With revPBE, we obtain for Ge2AlTaO6 [No. 123] a theoretical E_gap of 1.38 eV. Calculations on a 2D slab of MnBi2S4 (+0.5% in-plane biaxial strain) with AM05 yield a theoretical E_gap of 0.90 eV. With LAK, we obtain for PdNiGe2 [No. 31] (uniaxial strain ∥ [001]: +1%) a theoretical E_gap of 0.00 eV. With WC, we obtain for ordered SrHf0.5Zr0.5N2 [No. 12] a theoretical E_gap of 0.18 eV. With HSE06@PBE, we obtain for WSi3O8 [No. 5] (remark: doubtful: a missing or small moment may come from starting with too little spin, or none) a theoretical E_gap of 2.66 eV. With RPBE, we obtain for PbGeO2 [No. 8] (lattice parameters set to SnGeO2 values) a theoretical E_gap of 1.49 eV. Calculations on LaRh2InBi [No. 107] with GGA-PBE yield a theoretical E_gap of 0.00 eV. Calculations on Y2NiSiO6 [No. 123] (lattice parameters set to La2NiSiO6 values) with GGA-PBE yield a theoretical E_gap of 0.00 eV. Calculations on wurtzite AlP [No. 186] with HSE yield a theoretical E_gap of 2.68 eV. Experiment gives AlP (F-43m) a band gap of 2.45 eV (300 K). With GW (G0W0 from LDA), we obtain for YScAlN3 [P3m1] (-1.2% uniaxial strain along [1-100]) a theoretical E_gap of 1.10 eV. With GGA-PBEsol, we obtain for LaAg2 [Imma] (+1% biaxial strain in the (010) plane) a theoretical E_gap of 0.00 eV. With GW (G0W0 from PBE), we obtain for Ge4SSe3 [Pm] a theoretical E_gap of 1.16 eV. Measurements on GeS0.25Se0.75 (alloy, Pnma) find a band gap of 1.27 eV (nanostructure, diffuse reflectance). With DFT-LDA, we obtain for BeCl2 [No. 164] a theoretical E_gap of 5.62 eV. With GGA-PBE, we obtain for PrAuSn [P63/mmc] a theoretical E_gap of 0.00 eV. Calculations on TaMoSn2S8 [No. 25] ((010)-plane biaxial strain: +0.5%) with r2SCAN+D3(BJ) yield a theoretical E_gap of 0.00 eV. Calculations on ordered AlAs0.5Sb0.5 [No. 156] with GW (G0W0 from PBE) yield a theoretical E_gap of 1.27 eV.